PBEsol predicts that zinc-blende ZnSe (F-43m) has a volume per atom of 22.3 Å³ per atom. Experimentally, it has a volume of 22.76 Å³/atom (diffraction).

r2SCAN predicts that CdAl2S4 (P-42m) has a static dielectric constant ε_0 of 7.6.